According to r²SCAN, Mg2ZrO4 (space group Imma) has a theoretical E_g^dir of 4.421 eV.
At the HSE level, Ba4MgSe5 (space group R-3m, No. 166) shows a theoretical E_g^dir of 2.974 eV.
According to RS-DDH, strontium nitride bromide (space group R3m, No. 160) has a theoretical E_g^dir of 3.368 eV.
At the HSEsol level, RuAl2 (space group Fddd) (+1% biaxial strain in the (100) plane) shows a theoretical E_g^dir of 1.738 eV, a total energy per atom referenced to zero strain of 3.455 meV/atom and a ⟨σ_∥⟩ (tension positive) of 4.245 GPa.
As measured, MoTe2 (P63/mmc) has a smallest direct gap of 1.06 eV (spectroscopic ellipsometry). At the HSE level, 3R-molybdenum ditelluride (space group R3m, No. 160) shows a theoretical E_g^dir of 1.481 eV.
As measured, Ca2V2O7 (P-1) has a band gap of 2.67 eV (powder, UV-visible absorption edge). At the BLYP level, calcium pyrovanadate (space group C2/m, No. 12) shows a theoretical E_g^dir of 3.307 eV.
According to DD-RSH-CAM+SOC, Ra2SrWO6 (space group C2/m, No. 12) has a theoretical E_g^dir of 5.605 eV.
At the GW (G0W0@r²SCAN) level, ordered Mg0.8Hg0.2S (space group R3m, No. 160) shows a theoretical E_g^dir of 2.600 eV.